Computed values

formula  space group  theory  volume [Å³/atom]  observed
Hf2MgN  #63  r²SCAN  16.8  -
RhTa  #51  r²SCAN  15.7  -
VSiAs  #129  r²SCAN  14.2  -
YBO3  #62  r²SCAN+rVV10  11.9  YBO3 (Cmcm): volume 10.89 Å³/atom (diffraction)